| Compound | Space group | experiment | Theory | Remark | Net moment [μB/atom] |
|---|---|---|---|---|---|
| Bi2O3 | P-3m1 | - | r2SCAN | - | 0.00 |
| tetragonal Ti2NbSi | No. 86 | - | r2SCAN | the magnetic order is undecided | 0.00 |
| orthorhombic La3BeSi3 | No. 44 | - | r2SCAN | the magnetic order is undecided | 0.00 |
| orthorhombic La3Pd2Ge2 | No. 71 | - | r2SCAN | - | 0.00 |
| tetragonal ordered In0.2Al0.8Sb | No. 82 | - | r2SCAN+rVV10 | - | 0.00 |
| monoclinic C4H2ON3ClF6 | No. 14 | - | r2SCAN+D4 | - | 0.00 |
| orthorhombic Zr3Te4 | No. 65 | - | r2SCAN | - | 0.00 |
| rhombohedral Mg2Cu3Zn | No. 166 | - | r2SCAN | - | 0.00 |
| MgHgO2 | R-3m | - | r2SCAN | - | 0.00 |
| Li2SrSnTe4 | I-42m | - | r2SCAN+rVV10 | - | 0.00 |
| cubic Mn3Co20B6 | No. 225 | Mn3Co20B6 (alloy, Fm-3m): saturation moment per atom 0.6931 μB (6 K, SQUID magnetometry) | r2SCAN | - | 1.30 |
| monoclinic Tl2Ag2GeTe4 | No. 13 | - | vdW-DF-cx | - | 0.00 |
| Na2ZnS2 | Ibam | - | r2SCAN | - | 0.00 |
| cubic Sc2Co21B6 | No. 225 | - | r2SCAN | - | 1.00 |
| zincblende CdO | - | - | HSE06 | - | 0.00 |
| orthorhombic LiSrAsO4 | No. 33 | - | r2SCAN | - | 0.00 |